| compound | space group | system | functional | remark | conduction-band effective mass [m₀] | experiment |
|---|---|---|---|---|---|---|
| Ta3NbN4O4 | Cm | +1% biaxial strain in the (001) plane | vdW-DF-C09 | - | 1.25 | - |
| Ga4TeSe2S | #156 | - | r2SCAN+D3(BJ) | - | 0.16 | - |
| SnSi7C8 | Pm | +3% shear strain between [010] and [100] | GFN1-xTB (tight binding) | - | 0.54 | - |
| HfZrSe4 | - | 2D sheet, +3% in-plane biaxial strain | rSCAN | doubtful | 0.39 | - |
| SnSi5 | #156 | - | TASK | - | 0.28 | - |
| In3GaP4 | #215 | biaxial ε_∥ = +2.4%, (111) plane | GGA-PBE | - | 0.04 | - |
| K2MgF2Cl2 | #139 | - | GGA-PBEsol | - | 0.50 | - |
| Hg4GaVO8 | #22 | shear strain of +3.6% between the [001] and [010] directions | PBE+D3(BJ) | doubtful: the differences between the cells may be largely numerical noise or rounding | 0.43 | - |
| Mg3Cd2Zn3O8 | #156 | uniaxially strained by +1.5% along [1-100] | GGA-PBE | - | 0.19 | - |
| carborundum | #156 | - | RPBE | - | 0.36 | SiC (phase not stated): electron mass 0.6 m_e |
| Mo2SeTe3 | #156 | biaxial ε_∥ = -1.5%, (0001) plane | PBE+D3(BJ) | - | 0.43 | - |
| tetragonal BaO2 | I4/mmm | - | GGA-PBE | - | 0.57 | - |
| alpha-beryllium dichloride | - | biaxial ε_∥ = +2.4%, (001) plane | LDA | - | 0.62 | - |
| LaYSc2O6 | #8 | biaxial ε_∥ = -1%, (001) plane | LDA | - | 1.30 | - |
| Pb2ZrHfO6 | #25 | biaxial ε_∥ = +1%, (001) plane | rSCAN | - | 0.33 | - |
| HfSnO4 | #115 | - | GGA-PBE | - | 0.28 | - |
| In2GaSb3 | #44 | - | r²SCAN | - | 0.02 | - |
| InGa3P4 | Cm | - | GGA-PBE | - | 0.08 | - |
| PbCdSSe | #186 | - | LDA | - | 0.27 | - |
| magnesium monoxide | - | - | AM05 | - | 0.33 | - |
| Li4NaF5 | #139 | shear strain of +3.38% between the [001] and [100] directions | PBE+D4 | - | 0.83 | - |
| strontium titanium trioxide | #221 | same cell size and shape as SrZrO3 | LDA | - | 0.61 | unstrained SrTiO3 (I4/mcm): electron mass 1.5 m_e (single crystal, quantum oscillations) |
| hexagonal Gd2O3 | P-3m1 | +2% biaxial strain in the (0001) plane | GGA-PBEsol | doubtful | 3.08 | - |
| monoclinic NaOH | P21/m | +2% biaxial strain in the (001) plane, other dimensions held | GGA-PBEsol | - | 0.46 | - |
| Te2PbO6 | #14 | - | GGA-PBE | - | 2.67 | - |
| Ag2InScF6 | #225 | - | vdW-DF-C09 | - | 0.23 | - |
| Hf2SnS6 | P-3m1 | - | PBE+D3(BJ) | - | 0.50 | - |
| YAgSTe | #25 | - | GLLB-SC | - | 0.46 | - |
| ScSb3Se3Te3 | #8 | - | LDA | doubtful | 0.23 | - |
| W3MoO12 | #75 | - | GGA-PBEsol | doubtful | 0.23 | - |
| MgHgSeTe | #156 | - | GGA-PBE | doubtful: the gap is so narrow that the bands may be inverted | 0.04 | - |
| W4S5Se3 | #6 | - | PBE+D3(BJ) | doubtful | 0.47 | - |